Simulation summary

Co2PtNiSi4 [Pm], +2% biaxial strain in the (010) plane, other dimensions held; PBEsol; mean NN distance: 2.311 Å; shortest Si nearest-neighbour distance: 2.254 Å; longest center-to-vertex distance in the Si coordination polyhedron: 2.735 Å
D022 VNi$_{3}$ [I4/mmm], at 1.5 gigapascals; PBEsol; dilatation ΔV/V: -0.612 %
hexagonal close-packed Ge; r2SCAN; lowest q = 0 optical phonon frequency ν$_{opt}$ (minus sign if imaginary): -38.27 cm⁻¹
TaNiAl2 [I-4m2], +1% uniaxial strain along [110]; rSCAN; density of electronic states g(E) within roughly 0.2 eV on either side of the Fermi level: 0.717 states/eV per atom; average band velocity magnitude at E$_{F}$: 3.350 10⁵ m/s
vacancy-ordered double perovskite Cs$_{2}$PtI$_{6}$, (111)-plane biaxial strain: +1.6%; r2SCAN; average volume per atom: 44.0 Å3/atom [measured: unstrained Cs2PtI6 (Fm-3m): volume = 40.73 Å³/atom (diffraction)]
Sr3Mo2O7 [I4/mmm], on the lattice of Sr3V2O7; PBEsol; mean NN distance: 2.063 Å; average of the 6 shortest interatomic distances from the Mo site: 1.930 Å
ZrHf2O6 [C222]; PBE; average volume per atom: 25.1 Å3/atom
SrNi2As2 [I4/mmm], -1.2% biaxial strain in the (001) plane; MACE-MPA-0 (machine-learned potential); average volume per atom: 17.9 Å3/atom
CuHFCl [R3m], (0001)-plane biaxial strain: -1%; LDA; average electron effective mass: 0.35 mₑ
Bi$_{3}$Te$_{2}$Se [P3m1]; LDA; calculated VBM–CBM gap: 0.16 eV
BeZnSeTe [P3m1]; mBJ; average electron effective mass: 0.28 mₑ
TiGeO$_{4}$ [F-43m]; PBE; average volume per atom: 23.1 Å3/atom
Co2Cu [P-3m1], -2% biaxial strain in the (0001) plane; PBEsol; total magnetic moment per atom: 1.03 μB/atom
YIn$_{2}$N$_{3}$ [Immm]; PET-OMAD-S (machine-learned potential); bulk modulus B$_{0}$: 162 GPa
GeSSe, 2D form, biaxial strain ε$_{∥}$ = -1.5%; PBE; strain energy: 6.243 meV atom⁻¹; mean in-plane stress (σ$_{xx}$ + σ$_{yy}$)/2 (negative in compression): -1.681 N/m
BaNiSnTe$_{4}$ [I-4]; vdW-DF; density of electronic states g(E) within roughly 0.2 eV on either side of the Fermi level: 0.443 states/eV per atom
BaTiO3 [Amm2], +2% uniaxial strain along [010]; MACE-MPA-0 (machine-learned potential); average volume per atom: 13.7 Å3/atom [measured: unstrained BaTiO3 (Amm2): volume = 12.87 Å³/atom (diffraction)]
BaSrZr$_{2}$O$_{6}$ [Pmm2]; r2SCAN (remark: doubtful); m$_{h}$* (harmonic average over directions): 1.418 mₑ
PdAu [R-3m], +0.8% biaxial strain in the (0001) plane; EAM (force field); average volume per atom: 16.0 Å3/atom
Ba$_{2}$SeS [P4/mmm], (001)-plane biaxial strain: +1.2%; MACE-MPA-0+D3(BJ) (machine-learned potential) (remark: without LO-TO splitting); highest optical phonon frequency at Γ: 154 cm⁻¹
Ga$_{2}$AlAs$_{3}$ [P3m1], using the In$_{2}$AlAs$_{3}$ cell parameters; PBEsol (remark: without LO-TO splitting); highest optical phonon frequency at Γ: 305 cm⁻¹
In$_{2}$B$_{4}$N$_{5}$As [P3m1]; PBE+D3 (remark: doubtful: it includes the strain energy of another functional's geometry); ΔE$_{f}$: -0.23 eV per atom
Mo$_{2}$S$_{3}$Se [P2$_{1}$/m], (001)-plane biaxial strain: -1.2%; r2SCAN+D3(BJ); lattice parameter a: 5.475 Å; b: 3.163 Å; c-axis length: 12.61 Å; mass density: 5.582 g/cm3; mean NN distance: 2.411 Å; shortest Se nearest-neighbour distance: 2.512 Å
ZrTi$_{4}$N$_{5}$ [C2/m], ε_[010] = -3%, uniaxial; LDA; density of electronic states g(E) within roughly 0.2 eV on either side of the Fermi level: 0.386 states/eV per atom